DFT results

Crystal  Space group  Functional  Spin moment per Fe atom [μB]  Spin moment per Cr atom [μB]  experiment
spinel FeCr2S4  Fd-3m  rev-vdW-DF2  2.84  2.51  ordered moment = 4.2 μB (powder, for Fe, neutron diffraction), ordered moment = 2.64 μB (cubic spinel, for Cr, 4 K, neutron powder diffraction)